Simulation summary

## ZnTe in P63/mmc
PET-OMAD-S (machine-learned potential) results
mean atomic volume: 23.0 Å3/atom
observed: ZnTe (F-43m): volume 28.08 Å³/atom (diffraction)

## elemental silicon
GW (G₀W₀@PBE) results
theoretical Eg: 1.07 eV
observed: band gap 1.1 eV (diamond structure, 0 K)

## brucite MgH₂O₂ in P3̄m1, under biaxial strain of +3% in the (0001) plane
PBE+D3(BJ) results
incompressibility: 47 GPa
observed: unstrained MgH2O2 (brucite (CdI2-type, trigonal), P-3m1): bulk modulus 36.7 GPa (single crystal, 300 K, Brillouin spectroscopy)

## beta-lithium aluminide in Fd3̄m, ε_biax = +2% in the (001) plane, all other strains zero
PBEsol results
phonon contribution to the basal-plane electrical resistivity at room temperature: 32.48 μΩ-cm
phonon contribution to the c-axis resistivity at room temperature: 38.93 μΩ-cm
dimensionless electron–phonon coupling λel-ph: 0.282
electronic mean free path ℓ at room temperature: 11.75 nm
observed: unstrained LiAl (Fd-3m): resistivity 21 μΩ cm (295 K), resistivity 27 μΩ cm (295 K)

## NaCl-type zirconium monoboride, fixed ZrC cell
revPBE results
average DOS within approximately ±0.2 eV of the Fermi level: 0.515 states/eV per atom
mean carrier speed at the Fermi energy: 6.936 10⁵ m/s

## trigonal TaNb₂C₃ (tantalum niobium carbide) in P3̄m1
r2SCAN results
elastic stiffness c33: 560.9 GPa
elastic stiffness c44: 248.1 GPa
direction-averaged Drude plasma frequency: 7.126 eV
Drude ħω_p (ab-plane component): 7.171 eV
Drude plasma energy ħω_p along the c axis: 7.036 eV
direction-averaged ρλ: 8.154 10⁻¹⁶ Ω m²

## rock-salt caesium hydride
PBEsol results
directionally averaged hole effective mass (harmonic mean): 0.615 m0
isotropic shear modulus μ (Hill approximation): 7.52 GPa
polycrystalline Young's modulus (Hill): 18.13 GPa
elastic stiffness c11: 26.51 GPa
elastic stiffness c12: 2.12 GPa
elastic stiffness c44: 5.39 GPa

## rhombohedral double perovskite Ba₂BiTaO₆
HSE06@PBE results
theoretical Eg: 3.66 eV
observed: Ba2BiTaO6 (R-3): band gap 3.2 eV (film, 40 nm, optical absorption)

## trigonal MoSi₃C₄ in P3m1
PET-OMAD-S (machine-learned potential) results
elastic stiffness c44: 83.11 GPa
Poisson's ratio νH in the Hill approximation: 0.273
polycrystalline longitudinal sound velocity: 9.171 km s⁻¹
transverse sound velocity vt of the polycrystalline aggregate: 5.123 km s⁻¹
Debye temperature from elastic wave velocities: 765.7 K

## tetragonal CaAl₂Se₄ (calcium aluminum selenide) in I4̄
PET-OMAD-S (machine-learned potential) results
mean atomic volume: 25.3 Å3/atom

## tetragonal GaAlN₂ (gallium aluminum nitride) in P4/mmm, -3% uniaxial deformation along [001]
PBEsol results
average lateral strain: 1.008 %

## wurtzite zinc(II) sulfide
PBEsol results
lattice parameter a: 3.784 angstrom
unit cell dimension c: 6.211 angstrom
calculated density: 4.203 g/cm³
average nearest-neighbor distance: 2.320 angstrom
observed: a = 3.823, c = 6.261 Å (hexagonal, 299 K), density 4.09 g/cm³ (wurtzite 2H, X-ray density)

## beta-sodium azide
PBEsol results
elastic stiffness c44: -0.49 GPa

## CuAl in Pmmn
PBEsol results
intrinsic resistivity at 300 K: 6.0 μΩ-cm
observed: CuAl (C2/m): resistivity 8.7 μΩ cm (295 K)

## trigonal MgPbSnSe₃ (magnesium lead tin selenide) in P3m1
HSE03 results
theoretical Eg: 0.37 eV

## rhombohedral TiTaC (titanium tantalum carbide) in R3m
PBEsol results
incompressibility: 198 GPa

## AgAl in Pmmn
EAM (force field) results
remark: doubtful: it relaxed to a cell whose proportions differ from the given one's by over 8%
mean atomic volume: 16.7 Å3/atom
observed: AgAl (R-3m): volume 17.18 Å³/atom (diffraction)

## GaBP2 in P-4m2
SevenNet-l3i5 (machine-learned potential) results
lowest zone-center optical phonon frequency (negative if imaginary): 165.2 1/cm

## hexagonal MoVN₂ (molybdenum vanadium nitride) in P6̄m2
r2SCAN results
phonon contribution to the basal-plane electrical resistivity at room temperature: 11.68 μΩ-cm
phonon contribution to the c-axis resistivity at room temperature: 162.8 μΩ-cm
dimensionless electron–phonon coupling λel-ph: 0.323
electronic mean free path ℓ at room temperature: 7.370 nm

## hexagonal trilithium phosphide
PBEsol results
theoretical lowest direct bandgap: 2.053 eV

## cubic barium difluoride
PBEsol results
directionally averaged hole effective mass (harmonic mean): 3.605 m0
isotropic shear modulus μ (Hill approximation): 25.95 GPa
polycrystalline Young's modulus (Hill): 68.40 GPa
elastic stiffness c11: 96.69 GPa
elastic stiffness c12: 45.51 GPa
elastic stiffness c44: 26.20 GPa
observed: shear modulus 25.16 GPa (fluorite, single crystal, 295 K, Hill average of single-crystal constants, ultrasonic pulse), Young's modulus 66.8 GPa (298 K, Hill average of single-crystal elastic constants), C11 91.99 GPa (single crystal, 298 K), C12 41.57 GPa (single crystal, 298 K), C44 25 GPa

## hexagonal lithium iodide in P6₃mc
GW (G₀W₀@PBE) results
theoretical lowest direct bandgap: 6.289 eV
observed: LiI (P63mc): optical gap 6.12 eV (film, exciton spectrum)

## indium mononitride
HSE06 results
theoretical Eg: 0.72 eV
observed: band gap 0.7 eV (photoluminescence)

## wurtzite AlN in P63mc, -2.25% biaxial strain in the (0001) plane
LDA results
mean atomic volume: 9.9 Å3/atom
observed: unstrained AlN (P63mc): volume 10.43 Å³/atom (diffraction)